r2SCAN+D3(BJ)-ATM gives the GeSnO4 (001) surface in P2_1/c (5.1 Å film) a computed smallest direct gap of 1.632 eV. HSE06@PBE gives the (11-20) surface of NaAgClBr in R3m (6.1 Å film) a computed smallest direct gap of 3.931 eV. r2SCAN+rVV10 gives the Cu2GeSe3 (010) surface in Cc (17.9 Å film) a computed smallest direct gap of 0.249 eV. When bulk Cu2GeSe3 (Cc) is measured, the band gap is 0.81 eV (300 K, optical absorption edge). rSCAN predicts that a slab model of the (110) surface of AlAs (about 10 Å thick, with Sb for the outermost As) has a computed smallest direct gap of 1.329 eV.